Calculated properties

1. monoclinic ZnBe<sub>2</sub>Te<sub>3</sub>(010) [Cc]: r2SCAN ionization potential (IP) 5.44 eV
2. orthorhombic ScVMo [Imma]: r2SCAN formation enthalpy 0.06 eV atom⁻¹
3. antiperovskite La<sub>3</sub>InN: r2SCAN average volume per atom 27.2 Å³ per atom [experiment: volume 26.96 Å³/atom (diffraction)]
4. tetragonal MnFeAl<sub>2</sub> [P4/mmm]: r2SCAN density ρ 5.12 g cm⁻³, formation energy ΔE<sub>cp</sub> relative to the most competing phases -19 meV per atom, cohesion energy 4.07 eV atom⁻¹, DOS at E<sub>F</sub> 0.46 per eV per atom
5. tetragonal Ag<sub>2</sub>ZnGeTe<sub>4</sub> [I-4]: r2SCAN density ρ 5.88 g cm⁻³, formation energy ΔE<sub>cp</sub> relative to the most competing phases -11 meV per atom, cohesion energy 2.74 eV atom⁻¹
6. monoclinic CsGa<sub>2</sub> [P2<sub>1</sub>/m]: the RPA on formation and cohesion (on r²SCAN's orbitals) RPA formation energy -0.099 eV atom⁻¹
7. perovskite sodium uranate(V): r2SCAN elastic shear modulus 58 GPa, Young's modulus 144 GPa
8. rhombohedral Ag<sub>6</sub>VF<sub>12</sub> [R-3]: r2SCAN calculated bandgap 0.00 eV